Calculated properties

AgCuSe (Cmme, No. 67) by HSE06 => formation energy from the elements -0.21 eV atom⁻¹
K$_2$MgCl$_4$ (I4/mmm, No. 139) by r²SCAN => formation energy from the elements -2.22 eV atom⁻¹
orthorhombic NiGe (Pnma, No. 62) by r²SCAN => formation energy from the elements -0.26 eV atom⁻¹
CsBrF6 (R-3) by r²SCAN => mean atomic volume 17.9 Å³/atom [lab value: volume 17.48 Å³/atom (diffraction)]
Sc$_3$Cd$_3$CN (P3m1, No. 156) by r²SCAN+rVV10 => mass density 6.03 g/cm³, energy relative to competing phases 12 meV per atom, cohesive energy per atom 4.48 eV atom⁻¹, electronic density of states at the Fermi level N(E$_F$) 0.48 per eV per atom
Ba2CaWO6 (Fm-3m), temperature: 300 by self-consistent phonons (a learned potential corrected by r²SCAN, on DFT's structure as the potential relaxed it when warm) => minimum static SCPH frequency in the supercell at 300 K with a machine-learned potential corrected to r2SCAN -4 cm⁻¹, static frequency of the softest cell-doubling mode at 300 K (SCPH, r2SCAN-corrected potential) 65 cm⁻¹, static ω(Γ) of the lowest optical branch at T = 300 K (SCPH, ML potential corrected to r2SCAN) -4 cm⁻¹, SCPH anharmonicity parameter σ at T = 300 K with an interatomic potential corrected to the r2SCAN level 0.24, mean atomic volume at 300 K by SCPH with an r²SCAN-corrected machine-learned force field 15.00 Å³/atom, vibrational free energy F$_{vib}$ at T = 300 K (SCPH, r²SCAN-corrected ML potential) 13.7 meV per atom [lab value: Ba2CaWO6 (I4/m): volume 14.81 Å³/atom (diffraction)]
LaNiAsH (P4/nmm, No. 129) by r²SCAN => r2SCAN electron-phonon resistivity at 300 K in the lowest-resistivity direction 100.45 μΩ cm
LiHgB$_3$O$_6$ (P2$_1$/c, No. 14) by r²SCAN => low-frequency dielectric constant 5.2
Bi$_2$InAlSe$_6$ (R3m, No. 160) by r²SCAN+rVV10 => mass density 6.58 g/cm³, energy relative to competing phases 59 meV per atom, cohesive energy per atom 3.35 eV atom⁻¹
BeSO4 (I-4) by r²SCAN+rVV10 => low-frequency dielectric constant 4.3
RhO(OH) (R3m, No. 160) by r²SCAN => magnetic moment per atom 0.00 μB/atom
LiMgPdAl (F$\bar{4}$3m, No. 216) by r²SCAN => mass density 4.51 g/cm³, energy relative to competing phases -4 meV per atom, cohesive energy per atom 3.31 eV atom⁻¹, electronic density of states at the Fermi level N(E$_F$) 0.31 per eV per atom
NaAs$_4$O$_6$I (P6/mmm, No. 191) by HSE06 => calculated E$_g$^dir 4.16 eV
InSnSeCl (Pmn2$_1$, No. 31) by rev-vdW-DF2 => formation energy from the elements -0.72 eV atom⁻¹
Ti$_2$SnC MAX phase by r²SCAN => flat-surface solar absorptance 47 %, plasmonic FOM (−Re ε/Im ε) at 532 nm 0.00, power reflection coefficient at 532 nm 49 %, light transmittance τ$_v$ of a layer of thickness 10 nm under daylight illumination 25 %, reflectance difference between polarizations at 532 nm 15 points
LiAlSi2S6 (Fdd2) by r²SCAN => magnetic moment per atom 0.00 μB/atom
SrGaGeH (P3m1) by r²SCAN => mass density 5.00 g/cm³, energy relative to competing phases -51 meV per atom, cohesive energy per atom 3.30 eV atom⁻¹
Ti$_5$TaGeSb (Pmm2, No. 25) by r²SCAN => mean atomic volume 17.1 Å³/atom
Ni$_2$ZrSb (P6$_3$/mmc, No. 194) by GGA-PBEsol => resistivity of a square wire of width 8 nm at 300 K 55.8 μΩ cm
Sn$_6$TaOF$_{15}$ (Cc, No. 9) by r²SCAN+rVV10 => mean atomic volume 16.4 Å³/atom
K3Pd4Bi4 (Pm) by r²SCAN+rVV10 => calculated bandgap 0.00 eV
Rb$_2$Au$_3$ (P4$_3$32, No. 212) by r²SCAN => formation energy from the elements -0.21 eV atom⁻¹
Na$_3$POS$_3$ (Cmc2$_1$, No. 36) by r²SCAN => mean atomic volume 20.2 Å³/atom [lab value: volume 20.36 Å³/atom (diffraction)]
NaLi$_2$ (Fd$\bar{3}$m, No. 227) by r²SCAN => mass density 0.75 g/cm³, energy relative to competing phases 38 meV per atom, cohesive energy per atom 1.37 eV atom⁻¹, electronic density of states at the Fermi level N(E$_F$) 0.44 per eV per atom
Cs2HfI6 (Fm-3m) by r²SCAN+rVV10 => maximum eigenvalue of the hole effective-mass tensor 1.11 m₀, energy separation between the highest and second-highest valence bands at the VBM k-point 0.00 eV, minimum CB to CB+1 separation ΔE$_{min}$ around the CBM 0.00 eV, smallest energy separation to the next band among states near the valence band maximum 0.00 eV, abs(E$_c$↑ − E$_c$↓) 0.00 eV, absolute VBM offset between spin channels 0.00 eV
Na$_3$SnSb$_3$Te$_7$ (R3, No. 146) by r²SCAN+rVV10 => maximum eigenvalue of the hole effective-mass tensor 0.38 m₀, energy separation between the highest and second-highest valence bands at the VBM k-point 0.71 eV, minimum CB to CB+1 separation ΔE$_{min}$ around the CBM 0.07 eV, smallest energy separation to the next band among states near the valence band maximum 0.45 eV, n-type Fermi surface complexity factor N$_v$*K* 17.1
LuFeNiH$_6$ (F$\bar{4}$3m, No. 216) by r²SCAN => maximum on-site magnetic moment 0.95 Bohr magnetons, magnetisation μ$_{0M}$ 0.00 T, lowest energy among non-FM spin configurations, referenced to FM -43 meV per magnetic atom
SrPtAl (Pnma) by r²SCAN => flat-surface solar absorptance 40 %, plasmonic FOM (−Re ε/Im ε) at 633 nm 0.26, power reflection coefficient at 633 nm 52 %, light transmittance τ$_v$ of a layer of thickness 10 nm under daylight illumination 32 %, reflectance difference between polarizations at 633 nm 4 points, imaginary part of the interband dielectric function averaged over 800–2500 nm 34.8
Tl3InMo2O8 (C2) by HSE06 => calculated E$_g$^dir 3.17 eV, bandgap calculated with spin–orbit coupling (SOC) 3.07 eV
AlRhO$_3$ (P6$_3$/mmc, No. 194) by DD-r²SCANH with spin-orbit coupling => calculated bandgap 4.03 eV
MgSn4Te5 (P3m1) by r²SCAN => mean atomic volume 33.6 Å³/atom
RbCaBr3 (Pnma) by r²SCAN+rVV10 => mean atomic volume 34.1 Å³/atom